Calculated properties

With hybrid DFT (HSE06), we obtain for a sheet of ScSbSeTe2 (remark: doubtful) an electron affinity (EA) of 4.8 eV.

With PET-MAD-S 1.6 (machine-learned potential), we obtain for Ag4AsCl (R-3m) a bulk modulus of 42 GPa.

Calculations on SrZrNi<sub>4</sub>P<sub>4</sub> (C2/m, monoclinic) with DFT (PBEsol) yield a minimum distance from Ni to its nearest neighbors of 2.190 angstrom and a longest center-to-vertex distance in the Ni coordination polyhedron of 2.353 angstrom.

Calculations on SnGe<sub>2</sub>Si<sub>3</sub>N<sub>8</sub> (C2, monoclinic) (-2.4% biaxial strain in the (001) plane, other dimensions held) with DFT (PBE) yield a theoretical lowest direct bandgap of 2.467 eV.

With DFT (PBEsol), we obtain for FeCo4Ni (P3m1) a net magnetic moment μ of 1.6 Bohr magnetons per atom.

With DFT (PBEsol), we obtain for ScGaSi2O7 (C2) a cell volume per atom of 11 Å3/atom.

Calculations on a sheet of HfZrN2Br2 with DFT (PBE) yield a reciprocal of the direction-averaged inverse hole effective mass of 1.430 m_e.

With HSE06@PBE, we obtain for carbon dioxide (CO<sub>2</sub>) (P6<sub>4</sub>22, hexagonal) a theoretical lowest direct bandgap of 8.777 eV.

Calculations on Ba<sub>2</sub>ZrHfO<sub>6</sub> (Fm-3m, cubic) with LAK (remark: doubtful: it includes the strain energy of another functional's geometry) yield a formation enthalpy of -3.7 eV/atom.

Calculations on Hf2WMoSi8 (Cmm2) with PET-OMAD-S (machine-learned potential) yield a lowest Γ-point phonon frequency excluding acoustic modes (imaginary reported as negative) of 86.82 cm⁻¹.

Calculations on PtAu (P-6m2, hexagonal) with PBE+rVV10L yield a DOS near E<sub>F</sub> (about ±0.2 eV) of 0.519 states/eV per atom, a ⟨v<sub>F</sub>⟩ of 6.859 10⁵ m/s and an E − E(CuPt-type) of 19.89 meV atom⁻¹.

With PET-OMat-S (machine-learned potential), we obtain for Ni<sub>2</sub>Cu<sub>3</sub> (C2/m, monoclinic) (-1.2% biaxial strain in the (001) plane) a total energy per atom referenced to zero strain of 2.560 meV atom⁻¹ and a ⟨σ<sub>∥</sub>⟩ (tension positive) of -3.102 GPa.

Calculations on K<sub>3</sub>MoBr<sub>6</sub> (Fm-3m, cubic) with HSE06@PBE yield a net magnetic moment μ of 0.3 Bohr magnetons per atom.

Calculations on Nb3TiO8 (Cmmm) with DFT (PBEsol) yield a cell volume per atom of 11 Å3/atom.

Calculations on Cd<sub>2</sub>In<sub>3</sub>GaO<sub>8</sub> (R-3m, rhombohedral) with DFT (PBEsol) yield a cell volume per atom of 13 Å3/atom.

With DFT (PBEsol), we obtain for Au<sub>2</sub>Bi (Fd-3m, cubic) a formation enthalpy of -0.1 eV/atom.

With DFT (PBEsol), we obtain for Cs2FCl (R-3m) (+1.2% biaxial strain in the (0001) plane) a total energy per atom referenced to zero strain of 0.673 meV atom⁻¹ and a ⟨σ<sub>∥</sub>⟩ (tension positive) of 0.286 GPa.

Calculations on cubic BaTiO3 (Pm-3m) (+1% uniaxial strain along [001]) with DFT (PBE) (remark: doubtful) yield a reciprocal of the direction-averaged inverse hole effective mass of 1.190 m_e.

Calculations on EuScMn<sub>4</sub>P<sub>4</sub> (P2/m, monoclinic) (+1.6% uniaxial strain along [010]) with SevenNet-0 (machine-learned potential) yield a total energy per atom referenced to zero strain of 1.344 meV atom⁻¹ and a uniaxial stress σ (positive in tension) of 1.691 GPa.

With HSE06@PBE, we obtain for AgAsO<sub>2</sub> (C2, monoclinic) (+1% uniaxial strain along [001]) a theoretical lowest direct bandgap of 3.885 eV.

Calculations on ZrSiS (P4/nmm) (+2.4% biaxial strain in the (001) plane) with DFT (r2SCAN) (remark: without LO-TO splitting) yield a highest optical phonon frequency at Γ of 345 cm⁻¹. In the lab, unstrained ZrSiS (tetragonal PbFCl-type, P4/nmm) shows a highest zone-centre phonon of 347 cm⁻¹ (single crystal, 300 K, Raman spectroscopy).

Calculations on 4H-silicon carbide (started as P63mc) with DFT (PBE) (remark: doubtful: it includes the strain energy of another functional's geometry) yield a ΔE (vs. R3m phase) of -749.4 meV atom⁻¹.

With PET-OMat-S (machine-learned potential), we obtain for Pd5CoSi2Ge (Amm2) (-3% uniaxial strain along [100]) a total energy per atom referenced to zero strain of 2.822 meV atom⁻¹ and a uniaxial stress σ (positive in tension) of -1.921 GPa.

Calculations on a two-dimensional (2D) nanosheet of palladium ditelluride (PdTe<sub>2</sub>) (-2% biaxial strain in its plane) with MACE-MPA-0 (machine-learned potential) yield a lowest Γ-point phonon frequency excluding acoustic modes (imaginary reported as negative) of 47.79 cm⁻¹.

With hybrid DFT (HSE06), we obtain for CuBiO2 (Immm) (-2.25% biaxial strain in the (010) plane, other dimensions held) a theoretical E<sub>gap</sub> of 1.6 eV.

Calculations on GaBNP (R3m, rhombohedral) (on the lattice of AlBNP) with PBE+D3(BJ) yield a mean nearest-neighbour distance of 1.753 angstrom and a ⟨d⟩ from the Ga site to its 3 NNs of 1.950 angstrom.

Calculations on TiMoAl<sub>6</sub> (P4/mmm, tetragonal) (-1% uniaxial strain along [001]) with EAM (force field) (remark: doubtful: it relaxed to a cell whose proportions differ from the given one's by over 8%) yield a cell volume per atom of 17 Å3/atom.

With rSCAN, we obtain for Ti<sub>3</sub>Nb<sub>3</sub>Al<sub>2</sub>C<sub>4</sub> (P-3m1, trigonal) (+2% biaxial strain in the (0001) plane, other dimensions held) a theoretical E<sub>gap</sub> of 0.0 eV.

With PBE+D3(BJ), we obtain for NbPtS<sub>4</sub> (P2/m, monoclinic) a calculated density of 6.137 g/cm³, a mean nearest-neighbour distance of 2.425 angstrom, a lattice parameter along the a axis of 5.412 angstrom, a b-axis length of 3.495 angstrom, a lattice constant c of 5.956 angstrom and a lattice parameter β (conventional cell) of 90.81 degrees.

With DFT (PBEsol), we obtain for Li2FeCoP2 (P-4m2) (+1% biaxial strain in the (001) plane, other dimensions held) (remark: doubtful: the average over energy may be far from the value at the Fermi level itself, and can even change the other way) a DOS near E<sub>F</sub> (about ±0.2 eV) of 0.246 states/eV per atom.

With r²SCAN+D3(BJ), we obtain for BST50 (BaSrTi<sub>2</sub>O<sub>6</sub>) (P4mm, tetragonal) (-1.2% uniaxial strain along [100]) (remark: without LO-TO splitting) a highest optical phonon frequency at Γ of 777 cm⁻¹.

With PET-MAD-S 1.6 (machine-learned potential), we obtain for MgHgZn<sub>3</sub>S<sub>5</sub> (R3m, rhombohedral) a cell volume per atom of 21 Å3/atom.